scandium aluminum nitride (ScAl$_4$N$_5$) [I$\bar{4}$m2] (-0.75% uniaxial strain along [100]) was studied in DFT-r2SCAN, where its lowest Γ-point phonon frequency excluding acoustic modes (imaginary reported as negative) equals 143.5 cm^-1, its average κ$_L$ at 300 K equals 102.8 W/m·K, its κ$_{lat}$ ⊥ c at 300 K equals 132.7 W/m·K and its average lattice thermal conductivity of the isotopically pure crystal at 300 K equals 102.8 W/m·K.
As measured, Ga0.5In0.5Sb (alloy, F-43m) has a band gap of 0.34 eV. indium gallium antimonide (InGaSb$_2$) [Pmn2$_1$] was studied in HISS, where its calculated E$_g$^dir equals 0.593 eV.
Al$_2$PAs [P3m1] (+2.4% biaxial strain in the (0001) plane) was studied in DFT-PBEsol (remark: without LO-TO splitting), where its highest phonon wavenumber at q = 0 (without LO–TO splitting) equals 404 cm^-1.
TiFe$_2$Co$_2$Au intermetallic [Imm2] was studied in DFT-PBEsol (remark: doubtful), where its formation energy equals -0.20 eV per atom.
niobium tungsten oxide (NbWO$_4$) [P2/m] was studied in r²SCAN+rVV10, where its lowest Γ-point phonon frequency excluding acoustic modes (imaginary reported as negative) equals -320.1 cm^-1.
Within DFT-r2SCAN, cobalt distannide [I4/mcm] (-1.5% uniaxial strain along [110]) (remark: without LO-TO splitting) is found to have a highest phonon wavenumber at q = 0 (without LO–TO splitting) of 228 cm^-1.
CdZnGeSe$_4$ [I$\bar{4}$] (+2.4% uniaxial strain along [100], other dimensions held) was studied in TASK, where its calculated E$_g$^dir equals 1.955 eV.
Within r²SCAN+D3(BJ), InSbS$_3$ [C2/m] is found to have a volume per atom of 24.3 Å^3/atom.
niobium nickel silicide (NbNi$_2$Si$_2$) [I4/mmm] was studied in DFT-HSE06, where its formation energy equals -0.65 eV per atom.
In experiments on TiCo2Ge (Fm-3m), the net moment is 0.497 μB/atom (roughly, at 2 K, by SQUID magnetometry, on a polycrystal). TiCo2Ge [Fm-3m] (+2% biaxial strain in the (110) plane, other dimensions held) was studied in mTASK (remark: doubtful), where its net spin moment equals 0.50 μB/atom.
Within DFT (LDA), indium nickel antimonide (InNiSb) [F$\bar{4}$3m] is found to have a lowest Γ-point phonon frequency excluding acoustic modes (imaginary reported as negative) of 140.9 cm^-1.
Ga$_3$Al$_2$PAs$_4$ [R3m] (-1.6% uniaxial strain along [11-20]) was studied in DFT-PBEsol, where its volume per atom equals 22.0 Å^3/atom.
Within SOGGA, Al$_7$N$_2$P$_4$As [R3m] (remark: doubtful: it includes the strain energy of another functional's geometry) is found to have a formation energy of -0.45 eV per atom.
Within PET-OMat-S (machine-learned potential), AuInTe4 [C2/m] (-3% biaxial strain in the (001) plane) (remark: without LO-TO splitting) is found to have a highest phonon wavenumber at q = 0 (without LO–TO splitting) of 164 cm^-1.
BaMnO2 [Cmcm] (on the lattice of BaCuO2) was studied in DFT-r2SCAN (remark: without LO-TO splitting), where its highest phonon wavenumber at q = 0 (without LO–TO splitting) equals 581 cm^-1.
Within DFT-r2SCAN, magnesium zinc selenide (Mg$_3$Zn$_2$Se$_5$) [C2/m] is found to have a reciprocal of the direction-averaged inverse hole effective mass of 0.439 m_e.